First-principles data

[PW91] Li2TaPO6 (R3): directional harmonic mean hole mass ⟨1/mh*⟩⁻¹ = 2.642 m0
[DFT-PBE] ordered CdSe0.5Te0.5 (P-6m2) (remark: doubtful): ΔEf = -0.33 eV atom⁻¹
[DFT-PBE] ordered Ge1.5Si1.5N4 (P-6), +2.4% biaxial strain parallel to (0001) (remark: doubtful): directional harmonic mean hole mass ⟨1/mh*⟩⁻¹ = 2.122 m0
[DFT-PBEsol] FeCo2 (R3m), (10-10) plane strained biaxially by +3%, remaining dimensions unchanged (remark: doubtful): density of electronic states g(E) within roughly 0.2 eV on either side of the Fermi level = 1.099 states/eV per atom, spin polarization near the Fermi level = -51.41 %, max. atomic spin moment ms = 2.814 μB, strain-induced change in total energy = 24.38 meV per atom
[PET-OMat-S (machine-learned potential)] AuMnS2 (R-3m): average volume per atom = 17.8 Å³ per atom
[DFT-r2SCAN] ordered Ta0.75Nb0.25NO (Cm), +1% biaxial strain parallel to (001) (remark: doubtful): directional harmonic mean hole mass ⟨1/mh*⟩⁻¹ = 1.316 m0
[DFT-PBEsol] Sr2HfTiO6 (I4/m) (remark: doubtful): electron effective mass m* = 0.76 m0
[DFT-PBEsol] ordered Sn0.375Ge0.625 (P3m1), +2.25% strain along the [11-20] axis, no transverse cell relaxation: density of electronic states g(E) within roughly 0.2 eV on either side of the Fermi level = 0.150 states/eV per atom, strain-induced change in total energy = 3.174 meV per atom, uniaxial stress σ (positive in tension) = 1.859 GPa
[TPSS] VMoB4 (P-6m2): density of electronic states g(E) within roughly 0.4 eV on either side of the Fermi level = 0.315 states/eV per atom
[DFT-r2SCAN] Ti7NiSi8 (Pm), -1.2% biaxial strain in the (001) plane: lattice parameter a = 6.298 angstrom, lattice parameter b = 3.590 angstrom, lattice constant c = 10.08 angstrom, calculated density = 4.509 g cm⁻³, mean distance to the closest neighbouring atom = 2.440 angstrom, shortest Ti–neighbor distance in the first coordination shell = 2.507 angstrom
[MACE-MPA-0 (machine-learned potential)] InGa3As3Bi (Amm2): ΔEf = -0.20 eV atom⁻¹
[DFT-PBEsol] BeZn3S3Se (P3m1): calculated density = 4.210 g cm⁻³, mean distance to the closest neighbouring atom = 2.278 angstrom, lattice parameter a = 3.741 angstrom, lattice constant c = 12.37 angstrom, ⟨d⟩ from the Be site to its 4 NNs = 2.237 angstrom
[DFT-PBE] ordered In0.5Ga0.5Se0.25Te0.75 (Fmm2), +3% biaxial strain parallel to (100): average volume per atom = 31.7 Å³ per atom
[DFT (LDA)] Nb2VW3 (Cmmm): density of electronic states g(E) within roughly 0.2 eV on either side of the Fermi level = 0.677 states/eV per atom
[DFT-PBEsol] Bi2InSb3Te9, sheet (remark: doubtful): ionization potential = 5.04 eV
[DFT-PBE] AsMn2SbO6 (R3m): lattice parameter a = 5.591 angstrom, lattice constant c = 14.62 angstrom, calculated density = 5.066 g cm⁻³, mean distance to the closest neighbouring atom = 1.926 angstrom, shortest As–neighbor distance in the first coordination shell = 1.867 angstrom, d_max from As to its first coordination shell = 1.867 angstrom
[DFT-PBE] In4BSb5 (Cm): ΔEf = 0.09 eV atom⁻¹
[WC] Cu3In (P-3m1), at 4 GPa: average volume per atom = 13.8 Å³ per atom
[DFT (LDA)] Y3BiO4Se2 (Amm2), +1% biaxial strain parallel to (010) (remark: doubtful: the k-points may have missed a band edge, or a crossing of bands): theoretical band gap = 1.58 eV
[DFT (LDA)] CdSnSe2Te (R3m), at the lattice parameters of PbSnSe2Te: density of electronic states g(E) within roughly 0.2 eV on either side of the Fermi level = 0.508 states/eV per atom
[PBE+D3(BJ)] 2H β-gallium monoselenide: average volume per atom = 24.5 Å³ per atom [experiment: volume 24.13 Å³/atom (diffraction)]
[DFT-PBE] ScGaAl2O6 (R3): directional harmonic mean hole mass ⟨1/mh*⟩⁻¹ = 1.686 m0, G_VRH = 99.91 GPa, Hill Young's modulus EH = 257.3 GPa, second-order elastic constant C11 = 367.3 GPa, second-order elastic constant C12 = 160.6 GPa
[DFT-PBE] NiCuAl (I4mm), (100) plane strained biaxially by +2%, remaining dimensions unchanged: density of electronic states g(E) within roughly 0.2 eV on either side of the Fermi level = 0.483 states/eV per atom, mean carrier speed at the Fermi energy = 6.110 10⁵ m/s, strain-induced change in total energy = 9.691 meV per atom, mean in-plane normal stress in the tension-positive convention = 5.853 GPa
[MACE-MPA-0 (machine-learned potential)] LiHfZr2 (Pmm2), -0.75% uniaxial strain parallel to [001]: average volume per atom = 21.5 Å³ per atom